Computed values

crystal & space group & system & method & remark & result & observed \\
\hline
Co6 Ga1 Sc12 & #204 & - & DFT (r2SCAN) & - & maximum local magnetic moment 0.81 Bohr magnetons; saturation magnetization 0.03 T; absolute DOS spin polarization at E$_F$ 36 %; magnetic energy difference ΔE = E$_{other}$ − E$_{FM}$ (lowest-energy other order) 13 meV per magnetic atom & - \\
cubic perovskite KPaO$_3$ & - & - & DFT (r2SCAN) & - & average volume per atom 17 Å^3/atom & - \\
LiNi2O4 & Imma & - & hybrid DFT (HSE06) & - & ΔE$_f$ -1.2 eV atom⁻¹ & - \\
Ge1 Ni1 O2 & #4 & - & r²SCAN+U & - & bulk elastic modulus 61 GPa & - \\
Al1 Fe3 Na4 O8 & #1 & - & DFT (r2SCAN) & - & ΔE$_f$ -2.0 eV atom⁻¹ & - \\
Ba1 F6 Zn2 & #162 & - & AFQMC on cohesion (with the RPA's size correction) & - & AFQMC cohesive energy 4.209 eV atom⁻¹; fraction of the cohesive energy due to electron correlation 25 % & - \\
Ca2 Pt1 Si2 & #71 & double counting: fixed, bands: r2scan, kelvin: 600 & r²SCAN+DMFT at 600 K with a fixed double counting & - & relative DMFT spectral weight of the magnetic ions at the poorer gap edge (taken as 0 for no gap or a gap set by a wide band) 0.00 % & - \\
Ba2 O6 Sr1 Te1(11$\bar{2}$0) surface & #148 & - & DFT (r2SCAN) & - & surface energy σ 1.1 J m⁻² & - \\
Co1 F6 Mg1 & #166 & ISPIN = 1 & r²SCAN+U & - & ΔE$_f$ -2.2 eV atom⁻¹ & - \\
F7 O5 V4 & #1 & - & a test of r²SCAN+U's magnetic order (no splitting calculated) & not an altermagnet & HSE06-calculated average altermagnetic (AM) splitting of opposite-spin bands 0.000 eV & - \\
Al1 Mn2(110) surface & #139 & - & DFT (r2SCAN) & - & surface energy σ 1.6 J m⁻² & - \\
Ag2 Mg1 S4 Si1 & #121 & - & r²SCAN+rVV10 & - & modulus of rigidity (G) 17 GPa; elastic modulus 46 GPa & - \\
Al3 Ir1 Zr2(11$\bar{2}$3) surface & #166 & - & DFT (r2SCAN) & - & surface energy σ 2.0 J m⁻² & - \\
gamma′-Ni$_3$Ga & - & - & r²SCAN, harmonic & - & min ω$_{opt}$(Γ) (r2SCAN, < 0 if imaginary) 183 1/cm; max. phonon frequency at q = 0 (r2SCAN, without NAC) 289 1/cm; r2SCAN minimum phonon frequency ω$_{min}$ over cell-doubling modes (< 0 if imaginary) 120 1/cm; largest-magnitude imaginary frequency in the r2SCAN phonon spectrum (shown as negative, 0 if none) 0 1/cm; phonon cutoff frequency from r2SCAN 295 1/cm; r²SCAN mean phonon frequency 195 1/cm & - \\
Be2 Te3 Zn1(010) surface & #44 & - & DFT (r2SCAN) & - & ionization potential 5.5 eV & - \\
Pd3Au7 & C2/m & - & the RPA on formation and cohesion (on r²SCAN's orbitals) & - & atomisation energy per atom within the random phase approximation (RPA) 3.46 eV atom⁻¹; ACFDT-RPA formation energy -0.09 eV atom⁻¹ & - \\
Bi2GeTe4 & R-3m & - & r²SCAN+rVV10 & - & crystal density 7.28 g/cm^3; formation energy ΔE$_{cp}$ relative to the most competing phases 23 meV atom⁻¹; cohesive energy 2.91 eV atom⁻¹ & density 7.54 g/cm³ (hexagonal, experimental density) \\
B1 yttrium(III) nitride & - & - & hybrid DFT (HSE06) & - & computed direct band gap 1.54 eV & smallest direct gap 1.45 eV (powder, optical absorption edge) \\
Al1 C4 Ti8 & #194 & double counting: fixed, bands: r2scan, kelvin: 600 & r²SCAN+DMFT at 600 K with a fixed double counting & - & relative DMFT spectral weight of the magnetic ions at the poorer gap edge (taken as 0 for no gap or a gap set by a wide band) 0.00 % & - \\
HfZrC & Imma & - & DFT (PBEsol) & - & modulus of rigidity (G) 80 GPa; elastic modulus 202 GPa & - \\
Ba1 C2 O6 Rb2 & #166 & - & r²SCAN's harmonic phonons & - & ΔE$_g$(ZPR) at fixed lattice constants with r²SCAN phonons -574 meV; band gap renormalization at room temperature (fixed lattice, r2SCAN phonons) -806 meV & - \\
Al1 Cu1 Hg2 S4(001) surface & #121 & - & DFT (r2SCAN) & may be polar & surface energy σ 1.3 J m⁻² & - \\
half-Heusler VCoSb & - & - & DFT (r2SCAN) & - & ΔE$_f$ -0.2 eV atom⁻¹ & - \\
Al1 Ti2 & #194 & - & DFT (r2SCAN) & - & modulus of rigidity (G) 76 GPa; elastic modulus 188 GPa & - \\
Mn2 Pt9 Ta1(001) surface & #123 & - & DFT (r2SCAN) & - & surface energy σ 1.9 J m⁻² & - \\
As2 Fe2 H2 O10 Pb1 & #12 & - & r²SCAN+U & - & magnetization M 0.0 μ_B/atom & - \\
Cu1 Hf1 Si2(102) surface & #129 & - & DFT (r2SCAN) & - & electron work function 4.5 eV & - \\
orthorhombic CaVO$_3$ & - & - & r²SCAN+DMFT at 600 K, paramagnetic & - & PM-phase electronic gap within DMFT 0.0 eV & - \\
spinel copper thiochromite & - & - & DFT (r2SCAN) & - & ΔE$_f$ -0.9 eV atom⁻¹ & - \\
As1 Cs2 F6 K1 & #225 & - & hybrid DFT (HSE06) & - & computed band gap E$_g$ 6.0 eV & - \\
As3 Cs1 Ge3 & #62 & - & r²SCAN+rVV10 & - & magnetization M 0.0 μ_B/atom & - \\
Fe1 Ga1 Ge1(111) surface & #70 & - & DFT (r2SCAN) & - & surface energy σ 1.1 J m⁻² & - \\